HSE gives praseodymium stannate pyrochlore (remark: with a line 69% as strong at 495 cm⁻¹) a HSE06 main Raman peak position in the region above 50 cm⁻¹ of 308 cm-1.
r²SCAN gives the (01-12) surface of LiCuTa2O6 [R3] (remark: may be polar) a specific surface energy of 1.10 J m-2.
r2SCAN+rVV10 gives In₃Te₂ [R3̄m] a shear modulus G of 20 GPa and a Young's modulus of 51 GPa.
r²SCAN predicts that Nb₂Te₂Se [C2/m] has an E_form of -0.69 eV per atom.
r2SCAN+rVV10 predicts that TiV [P2₁/m] has a particle elongation (Gibbs–Wulff construction) of 1.02, a degree of flatness of the equilibrium particle shape of 1.04, a Wulff area fraction of the main facet family of 18 %, a weighted surface energy of the Wulff shape of 2.298 J m-2, an energy of formation for a particle 5 nanometres in size of 0.326 eV per atom and a sphericity of the Wulff shape of 0.96.
GGA-PBEsol predicts that Th₂Cu₂In [Cmmm] has a shear modulus G of 30 GPa and a Young's modulus of 80 GPa.
r²SCAN gives MgFe₆Ge₆ [P6/mmm] a calculated density of 7.34 g/cm^3, an energy above the convex hull of competing phases of 25 meV/atom, an E_coh of 4.14 eV per atom and a D(E_F) of 0.25 per eV per atom. Experiment gives it a density of 7.3 g/cm³.
r²SCAN predicts that Li₂Mg₃Si₂ [P2/m] has a calculated density of 1.86 g/cm^3, an energy above the convex hull of competing phases of 6 meV/atom and an E_coh of 2.76 eV per atom.
r²SCAN predicts that V40Si10C21 [Amm2] (no spin) has an E_form of -0.55 eV per atom.
r²SCAN gives NaGdF₄ (sodium gadolinium fluoride) [P1] a cell volume per atom of 12.5 Å^3/atom.
r²SCAN predicts that wurtzite GaAs [P63mc] has a cell volume per atom of 22.8 Å^3/atom. As measured, GaAs (F-43m) has a volume of 22.59 Å³/atom (diffraction).
r2SCAN+rVV10 gives Ca₂Si₅N₈ [Cc] a calculated density of 3.08 g/cm^3, an energy above the convex hull of competing phases of -32 meV/atom and an E_coh of 5.92 eV per atom.